{"formula": "antifluorite K2O", "xc": "r2SCAN meta-GGA", "r2SCAN electronic dielectric constant": 2.93}
{"formula": "BaRuO3", "sg": "P6_3/mmc, no. 194", "experiment": "BaRuO3 (3C cubic perovskite, Pm-3m): saturation moment per atom 0.16 μB", "xc": "r2SCAN meta-GGA", "remark": "the magnetic order is undecided", "magnetization M [μB per atom]": 0.09}
{"formula": "MgB16N16", "sg": "P3m1, no. 156", "xc": "r2SCAN meta-GGA", "mean atomic volume [Å3/atom]": 6.1}
{"formula": "LaNi8P24", "sg": "Pm-3, no. 200", "xc": "r2SCAN meta-GGA", "shear modulus of elasticity [GPa]": 87, "Young's modulus of elasticity [GPa]": 212}
{"formula": "LiGaS2", "sg": "I-42d, no. 122", "experiment": "LiGaS2 (orthorhombic Pna21): band gap 4.15 eV (single crystal, optical absorption)", "xc": "HSE06 hybrid DFT", "calculated bandgap energy [eV]": 4.27}
{"formula": "TmCrO4Cl", "sg": "C2/m, no. 12", "xc": "r2SCAN meta-GGA", "crystallographic density D_x [g/cm3]": 4.94, "energy relative to competing phases [meV atom⁻¹]": -32}
{"formula": "LiMg4InO6", "sg": "P4/nmm", "xc": "r2SCAN+rVV10", "mean atomic volume [Å3/atom]": 9.7}
{"formula": "Zr2Ge3Te", "sg": "Cmcm, no. 63", "xc": "r2SCAN meta-GGA", "calculated bandgap energy [eV]": 0.00}
{"formula": "Mg14SiTe16", "sg": "Cmm2", "xc": "r2SCAN+rVV10", "mean atomic volume [Å3/atom]": 33.5}
{"formula": "Ti2NbCd2N2", "sg": "R3m, no. 160", "xc": "r2SCAN meta-GGA", "shear modulus of elasticity [GPa]": 68, "Young's modulus of elasticity [GPa]": 176}
{"formula": "HfTi2VO6", "sg": "R3", "xc": "r2SCAN meta-GGA", "mean atomic volume [Å3/atom]": 11.0}
{"formula": "Mg2Be6Te3Se5", "sg": "P1, no. 1", "xc": "r2SCAN+rVV10", "energy relative to competing phases [meV atom⁻¹]": 49, "cohesive energy of the solid [eV per atom]": 3.85}